First-principles data

Q: What does SOGGA give for ZrTiZn10 [C2/m]?
A: The formation energy per atom is -0.15 eV/atom.

Q: What does BEEF-vdW give for intermetallic TaPt [Cmcm]?
A: The formation energy per atom is -0.49 eV/atom.

Task: estimate the PBEsol+D3(BJ) result for magnesium mercury oxide (MgHgO₂) [R3̄m].
Answer: formation energy per atom -1.64 eV/atom

Task: estimate the r2SCAN+rVV10 result for Zn2GaNO2 [Cmc21].
Answer: formation energy per atom -1.34 eV/atom

Task: estimate the PBEsol result for InB3P3As [P3m1].
Answer: formation energy per atom -0.04 eV/atom

Task: estimate the r²SCAN result for hafnium cobalt zinc germanide (HfCo₂ZnGe₂) [P3̄m1].
Answer: formation energy per atom -0.25 eV/atom

Q: What does LAK give for HfZrSnN [P-6m2]?
A: The formation energy per atom is -1.02 eV/atom.

Q: What does MS2 give for Heusler TiCo₂Sn (remark: doubtful: it includes the strain energy of another functional's geometry)?
A: The formation energy per atom is -0.57 eV/atom.
When it is measured, the formation enthalpy is -154 kJ/mol (powder, 298 K, high-temperature direct synthesis calorimetry).